Simulation summary

DFT (LDA) gives a sheet of SbS2 an ionization potential of 5.04 eV.
MACE-MPA-0 (machine-learned potential) predicts that MnFe<sub>2</sub>Pd<sub>3</sub>Ni<sub>3</sub> (space group R32) has a G<sub>Hill</sub> of 60.17 GPa, an isotropic Young's modulus in the Voigt–Reuss–Hill (VRH) scheme of 159.4 GPa, a maximum zone-centre vibrational frequency of the computational cell of 252.8 cm^-1, a mixing energy relative to FePdNi and MnPdNi in the P-6m2 structure of 3.461 meV atom⁻¹, a Hill-averaged Poisson ratio of 0.325 and an aggregate compressional wave velocity V<sub>P</sub> of 5.032 km/s.
hybrid DFT (HSE06) predicts that a neutral Hf antisite on the Sc site (Hf<sub>Sc</sub>) in ScHfGa<sub>6</sub> (space group P4/mmm) (32-atom cell, μ<sub>i</sub> = μ<sub>i</sub>(pure element)) (remark: doubtful: it includes the strain energy of another functional's geometry) has an E<sub>f</sub> of 0.58 eV.
DFT (r2SCAN) gives the Sr<sub>2</sub>IrZn(11-20) surface (space group R3m) (10.8 Å thick) a γ<sub>surf</sub> of 0.75 J m-2.
DFT (r2SCAN) predicts that Cu at the Mn position (Cu<sub>Mn</sub>) in Ca<sub>2</sub>MnSe<sub>3</sub> (space group Cmcm) (substitution level 1/6) has an a-axis lattice constant of 4.062 angstrom, a unit cell dimension b of 13.37 angstrom, a c-axis lattice parameter of 11.25 angstrom, an average nearest-neighbor distance at the 4-coordinate dopant site of 2.475 angstrom and a volumetric strain based on volume per atom of -1.524 %.
PET-OMat-S (machine-learned potential) gives a neutral Nb-site vacancy (V<sub>Nb</sub>) (site 2 of 5) in TaNb<sub>5</sub>As<sub>3</sub>P<sub>3</sub> (space group Imm2) (48-atom cell, μ<sub>i</sub> = μ<sub>i</sub>(pure element)) an E<sub>f</sub> of 3.32 eV.
DFT-PBEsol gives a (100) film of CaAu2In2 (about 9 Å thick (on the ordered crystal's own axes), with Si for the outermost In) a vacuum work function of 3.69 eV.
DFT (LDA) predicts that the SrSn<sub>5</sub>(0 1 0) surface (space group Immm) (13.9 Å thick) (remark: doubtful: the k-mesh, or the interpolation on it, may be too coarse) has a vacuum work function of 4.01 eV.
DFT (LDA) predicts that γ-Ni<sub>2</sub>SiO<sub>4</sub> has a largest local spin magnetic moment μ<sub>spin</sub> of 1.522 Bohr magnetons. As measured, Ni2SiO4 (Pnma) has an ordered moment of 2.08 μB (for Ni, the larger of two sites' moments, at 2 K, by neutron diffraction, on a powder).
hybrid DFT (HSE06) predicts that Ga<sub>2</sub>Al<sub>3</sub>As<sub>3</sub>Sb<sub>2</sub> (space group I-4m2) has a calculated direct band gap of 1.528 eV.
hybrid DFT (HSE06) predicts that Cr at the Cu position (Cr<sub>Cu</sub>) in chalcopyrite CuBSe<sub>2</sub> (substitution level 1/8) has a calculated widest DOS gap near the Fermi level E<sub>F</sub> of 1.644 eV, a calculated electronic gap between occupied and empty levels of 1.644 eV, a cell spin magnetic moment of 5 Bohr magnetons and a largest local spin magnetic moment μ<sub>spin</sub> of 4.070 Bohr magnetons.
DFT (r2SCAN) predicts that the Ga<sub>3</sub>Al<sub>2</sub>P<sub>5</sub>(1 0 0) surface (space group Imm2) (7.7 Å thick) has a CBM depth below vacuum of 4.15 eV.
DFT-PBEsol gives K2LaRuO6 (space group Fm-3m) an average DOS within approximately ±0.4 eV of the Fermi level of 0.468 states/eV per atom.
PBEsol+U gives CsCl-type TmAu (space group Pm-3m) a magnetic moment per atom of 0.72 μB/atom.
HSE06+D3(BJ) predicts that a neutral Sn-site vacancy (V<sub>Sn</sub>) (site 2 of 2) in Zr<sub>2</sub>TiSn<sub>2</sub>Se<sub>10</sub> (space group P3m1) (45-atom host supercell) has a calculated electronic gap between occupied and empty levels of 0.040 eV.
DFT-PBEsol gives Ru at the Mn position (Ru<sub>Mn</sub>) in Mn<sub>3</sub>Pt (space group Pm-3m) (4.17% Ru doping) (remark: doubtful) an a-axis lattice constant of 3.656 angstrom, an average nearest-neighbor distance at the 12-coordinate dopant site of 2.589 angstrom and a volumetric strain based on volume per atom of 5.404 %.